Calculated properties

vdW-DF-cx predicts that monoclinic V2S5 [P21/m] (remark: doubtful: it includes the strain energy of another functional's geometry) has an E_form of -0.77 eV atom⁻¹. GAM predicts that BePb3S4 [C2/m] has an average volume per atom of 29.2 Å³/atom. MACE-MPA-0 (machine-learned potential) predicts that cubic Pd [Fm-3m] (-0.8% [111] uniaxial strain) has an average volume per atom of 15.5 Å³/atom. When unstrained Pd (Fm-3m) is measured, the volume is 14.75 Å³/atom (diffraction). RPA@r2SCAN predicts that tetragonal TaPt2 [I4/mmm] has an E_form of -0.81 eV atom⁻¹. LDA predicts that tetragonal PdAuAgIn [I-4m2] has a density of electronic states g(E) within roughly 0.2 eV on either side of the Fermi level of 0.385 states/eV per atom and a mean magnitude of the group velocity on the Fermi surface of 9.428 10⁵ m/s. PBEsol gives Ba2BN2Cl [R-3m] an elastic stiffness coefficient c33 of 56.38 GPa, an elastic stiffness coefficient c44 of 6.85 GPa, a Poisson's ratio νH in the Hill approximation of 0.380, a longitudinal wave velocity of the polycrystalline aggregate of 3.825 km s⁻¹, a polycrystalline transverse sound velocity of 1.682 km s⁻¹ and a Debye temperature from elastic wave velocities of 197.2 K. M06-SX predicts that trigonal Cd3Zn3S2Se4 [P3m1] (-0.8% [1-100] uniaxial strain) has a calculated min. direct gap of 1.854 eV. Stillinger-Weber (force field) predicts that monoclinic Cd5ZnTe3SSe2 [Cm] has an average volume per atom of 29.3 Å³/atom. HSE06 gives tetragonal La5YAu4Ga2 [I4mm] an E_form of -0.75 eV atom⁻¹. r2SCAN predicts that tetragonal Ti6Ga2C [P4/mmm] has an E_form of -0.55 eV atom⁻¹. HSE06 predicts that double perovskite Sr2AlTaO6 (at a pressure of 5 GPa) has a calculated min. direct gap of 5.247 eV. PBEsol predicts that tetragonal AuCu2AsTe4 [I-42m] has an elastic stiffness coefficient c33 of 72.83 GPa, an elastic stiffness coefficient c44 of 24.99 GPa, a Poisson's ratio νH in the Hill approximation of 0.363, a longitudinal wave velocity of the polycrystalline aggregate of 3.475 km s⁻¹, a polycrystalline transverse sound velocity of 1.612 km s⁻¹ and a Debye temperature from elastic wave velocities of 179.9 K. HSE06+D3(BJ) gives HfSSe [P3m1] (at 2 GPa) a calculated min. direct gap of 1.740 eV. PET-OMat-S (machine-learned potential) gives tetragonal LiSr2NS [P4/mmm] a lowest ω_opt(Γ) (< 0 if imaginary) of 36.43 1/cm. HSE06 predicts that tetragonal ordered In0.6Al0.4P [I-4m2] has a calculated band gap Eg of 2.08 eV. Experiment gives In0.6Al0.4P (alloy, P63mc) a band gap of 2.23 eV (nanostructure, 300 K, photoluminescence). CAM-B3LYP predicts that rhombohedral In4Al3As2P5 [R3m] has a calculated min. direct gap of 3.911 eV. PET-OMat-S (machine-learned potential) gives trigonal Fe5Pb [P-3m1] a Voigt–Reuss–Hill shear modulus of 41.88 GPa, a Hill Young's modulus EH of 111.5 GPa, an elastic stiffness coefficient c11 of 207.0 GPa, an elastic stiffness coefficient c12 of 88.30 GPa, an elastic stiffness coefficient c13 of 63.92 GPa and an elastic stiffness coefficient c33 of 158.2 GPa. CHGNet 0.3.0+D3(BJ) (machine-learned potential) predicts that SnSiO4 [I-4] (at 7.5 GPa) has an average volume per atom of 12.0 Å³/atom. PBEsol predicts that cubic Cs2RbRhCl6 [Fm-3m] has a reciprocal of the direction-averaged inverse hole effective mass of 3.823 m_e, a Voigt–Reuss–Hill shear modulus of 7.73 GPa, a Hill Young's modulus EH of 20.61 GPa, an elastic stiffness coefficient c11 of 50.40 GPa and an elastic stiffness coefficient c12 of 5.71 GPa. non-SCC DFTB (tight binding) predicts that trigonal SiC [P3m1] (-3% [11-20] uniaxial strain) (remark: without LO-TO splitting) has an ω_max(Γ) of 885 1/cm. In the lab, unstrained SiC (3-layer polytype, F-43m) shows a highest zone-centre phonon of 795 cm⁻¹ (Raman). MACE-MPA-0 (machine-learned potential) predicts that delafossite PdCoO2 [R-3m] (+0.75% [1-100] uniaxial strain) (remark: without LO-TO splitting) has an ω_max(Γ) of 522 1/cm. In the lab, unstrained PdCoO2 (delafossite, R-3m) shows a highest zone-centre phonon of 730 cm⁻¹ (single crystal). SevenNet-l3i5 (machine-learned potential) gives HfTi3N2 [Amm2] an E_form of -1.33 eV atom⁻¹. GLLB-SC gives tetragonal BeZnTe2 [P-4m2] (-1.6% [110] uniaxial strain) a calculated band gap Eg of 2.38 eV. PET-OMat-S (machine-learned potential) predicts that HgMnSeTe [P3m1] (remark: not the ground state) has an elastic stiffness coefficient c44 of 11.19 GPa, a Poisson's ratio νH in the Hill approximation of 0.354, a longitudinal wave velocity of the polycrystalline aggregate of 3.025 km s⁻¹, a polycrystalline transverse sound velocity of 1.438 km s⁻¹ and a Debye temperature from elastic wave velocities of 153.0 K. rVV10 predicts that HfSnSe2Te2 [P-3m1] has a density of electronic states g(E) within roughly 0.2 eV on either side of the Fermi level of 0.187 states/eV per atom, a Voigt–Reuss–Hill shear modulus of 16.35 GPa, a Hill Young's modulus EH of 41.87 GPa, an elastic stiffness coefficient c11 of 78.04 GPa, an elastic stiffness coefficient c12 of 23.20 GPa and an elastic stiffness coefficient c13 of 16.82 GPa. r2SCAN gives monoclinic BaSr3Ca2O6 [C2/m] an average nearest-neighbor distance around Ca (CN = 6) of 2.504 Å and an average nearest-neighbor distance around Ba (CN = 6) of 2.672 Å. HSE06 gives tetragonal Ba2Ag [I4/mcm] (same cell size and shape as Ca2Ag) a density of electronic states g(E) within roughly 0.2 eV on either side of the Fermi level of 0.803 states/eV per atom. rVV10 predicts that trigonal Sc2H2IBr3 [P3m1] has an average volume per atom of 20.7 Å³/atom. PBEsol gives Pb2SSe [R-3m] (remark: without LO-TO splitting) an ω_max(Γ) of 189 1/cm. LDA gives Ba3HfZrTiO9 [P3m1] (+2% biaxial strain in the (0001) plane) a calculated min. direct gap of 2.503 eV. rVV10 gives monoclinic BiAsSeTe2 [P2/m] an average volume per atom of 31.2 Å³/atom. PBEsol gives hexagonal BaCuP [P-6m2] a Voigt–Reuss–Hill shear modulus of 40.73 GPa, a Hill Young's modulus EH of 101.5 GPa, an elastic stiffness coefficient c11 of 131.3 GPa, an elastic stiffness coefficient c12 of 40.18 GPa, an elastic stiffness coefficient c13 of 36.20 GPa and an elastic stiffness coefficient c33 of 113.3 GPa.